Mg₂P₂O₇ (P2₁/c, monoclinic) by r2SCAN0 -> calculated direct band gap 8.956 eV
Ca₂PdH₄ (I4/mmm, tetragonal) by HSE -> calculated direct band gap 1.342 eV
C₃H₅N₉ (P1̄, triclinic) by LDA -> calculated direct band gap 3.373 eV
In₂AlGaSe₄ (P1, triclinic), (010) plane strained biaxially by +1.6%, remaining dimensions unchanged by HSE -> calculated direct band gap 1.453 eV
Cu₂GeS₃ (Imm2, orthorhombic), under 5 GPa by HSE -> calculated direct band gap 0.868 eV; vs expt.: Cu2GeS3 (Cc) at ambient pressure: band gap = 1.65 eV (powder, 295 K, quantum-efficiency edge)
Cd₅SnS₅Se (P3m1, trigonal), same cell size and shape as Pb₅SnS₅Se by HSE12 -> calculated direct band gap 1.446 eV
Zn₇S₂Te₅ (R3m, rhombohedral) by GW (G₀W₀@PBE) -> calculated direct band gap 1.260 eV
Cu₂C₂N₂SeS (Pm, monoclinic) by r²SCAN -> calculated direct band gap 2.300 eV
Pb₂GeMgTe₄ (Cmmm, orthorhombic), under 2 GPa by HSE (remark: doubtful: the gap is so narrow that the bands may be crossed or inverted) -> calculated direct band gap 0.933 eV
AgAu₃Hg₄S₄ (P1̄, triclinic), (100) plane strained biaxially by +3%, remaining dimensions unchanged by HSE -> calculated direct band gap 1.956 eV, total energy per atom referenced to zero strain 6.933 meV per atom, mean in-plane stress (negative in compression) 1.259 GPa
CaTl₂CdF₆ (P4/mmm, tetragonal), under 3 GPa by HSE -> calculated direct band gap 5.486 eV
C₁₀H₁₂P₂O₄ (P1̄, triclinic) by HISS+SOC -> calculated direct band gap 5.199 eV
SrTa2O6 (C2/m), +1% biaxial strain in the (100) plane by HSE -> calculated direct band gap 5.704 eV, mh* (harmonic average over directions) 1.262 m₀, total energy per atom referenced to zero strain 1.640 meV per atom, mean in-plane stress (negative in compression) 1.966 GPa; vs expt.: unstrained SrTa2O6 (orthorhombic, Pnma): band gap = 4.4 eV
Sr4Al6O12Te (I-43m) by AM05 -> calculated direct band gap 2.920 eV
Sc2GaAlN4 (Cm) by HSEsol -> calculated direct band gap 2.590 eV
UCdO4 (Cmmm), +0.8% uniaxial strain along [001] by BEEF-vdW -> calculated direct band gap 1.937 eV
NaCdF₃ (R3c, rhombohedral) by B3PW91 -> calculated direct band gap 5.740 eV
Ba₈Sn₃GeP₈ (P1, triclinic) by r²SCAN -> calculated direct band gap 0.677 eV
Y₃ScO₆ (R3̄, rhombohedral), +1.5% uniaxial deformation along [0001] by GGA-PBEsol -> calculated direct band gap 4.484 eV
C₁₂Cl₈N₄S₂ (C2/m, monoclinic) by HISS -> calculated direct band gap 1.545 eV
MgGeSe₃ (Pnma, orthorhombic) by HSE -> calculated direct band gap 0.343 eV
Pb3CdS3Se (R3m) by HSE -> calculated direct band gap 1.139 eV
BaNiCl₆ (R3̄m, rhombohedral), under 4 GPa by M06-SX -> calculated direct band gap 1.304 eV, median ħω of optical transitions 3.360 eV
Ca2BiNbO6 (C2/m) by WC -> calculated direct band gap 2.071 eV